Simulation summary

According to GGA-PBEsol, monoclinic K₂Li₄LaAcAs₄ (space group C2/m) (remark: doubtful) has an ε_∞ (isotropic average) of 9.390 and a polarization-averaged long-wavelength refractive index of 3.064.

According to GGA-PBEsol, Sc3CuO6 (space group P-1) (-1.5% biaxial strain in the (010) plane) (remark: doubtful) has an ε_∞ (isotropic average) of 7.197 and a polarization-averaged long-wavelength refractive index of 2.683.

At the r²SCAN level, ScBiSbInO6 (space group R3) shows an ε_∞ (isotropic average) of 4.590, a polarization-averaged long-wavelength refractive index of 2.142 and a Δn (n_e − n_o) of -0.087.

According to r²SCAN, rhombohedral Cs₃Na₃P₂ (space group R3̄m) (remark: doubtful) has an ε_∞ (isotropic average) of 6.223 and a polarization-averaged long-wavelength refractive index of 2.495.

At the GGA-PBEsol level, PbC2N2S2 (space group C2/c) shows an ε_∞ (isotropic average) of 5.709 and a polarization-averaged long-wavelength refractive index of 2.389.

At the r²SCAN level, monoclinic MgZnHfTiN₄ (space group P2/m) (+2.4% biaxial strain parallel to (001)) (remark: doubtful) shows an ε_∞ (isotropic average) of 9.636 and a polarization-averaged long-wavelength refractive index of 3.104.

At the r²SCAN level, Cu2B2STe2Se (space group C2) (remark: doubtful) shows an ε_∞ (isotropic average) of 9.838 and a polarization-averaged long-wavelength refractive index of 3.136.

At the GGA-PBEsol level, triclinic SrCu₂GeS₃Se (space group P1) (remark: doubtful) shows an ε_∞ (isotropic average) of 8.183 and a polarization-averaged long-wavelength refractive index of 2.861.

According to GGA-PBEsol, tetragonal RbMg₄P₂Bi (space group P4/mmm) (remark: doubtful) has an ε_∞ (isotropic average) of 8.173 and a polarization-averaged long-wavelength refractive index of 2.859.

According to r²SCAN, MgWO4 (space group I41/a) has an ε_∞ (isotropic average) of 3.995 and a polarization-averaged long-wavelength refractive index of 1.999. Measurements on MgWO4 (P2/c) find a refractive index of 2.2027 (at 633 nm, greatest principal value, prism coupler).

According to GGA-PBEsol, triclinic ScSbS₂ (space group P1) (remark: doubtful) has an ε_∞ (isotropic average) of 11.02 and a polarization-averaged long-wavelength refractive index of 3.320.

At the r²SCAN level, triclinic RbGaBrCl₂ (space group P1) shows an ε_∞ (isotropic average) of 2.635 and a polarization-averaged long-wavelength refractive index of 1.623.

At the GGA-PBEsol level, monoclinic KRb₃Ag₂Sb₂ (space group Pm) (remark: doubtful) shows an ε_∞ (isotropic average) of 7.162 and a polarization-averaged long-wavelength refractive index of 2.676.

According to r²SCAN, monoclinic CsAuClF₂ (space group C2/m) has an ε_∞ (isotropic average) of 2.512 and a polarization-averaged long-wavelength refractive index of 1.585.

At the r2SCAN+D3(BJ)-ATM level, K2LiScI6 (space group I4/m) shows an ε_∞ (isotropic average) of 3.864, a polarization-averaged long-wavelength refractive index of 1.966 and a Δn (n_e − n_o) of -0.027.

At the GGA-PBEsol level, orthorhombic NaLiCa₂AsP (space group Pmm2) (periodic 1/1 multilayer) shows an ε_∞ (isotropic average) of 6.404 and a polarization-averaged long-wavelength refractive index of 2.531.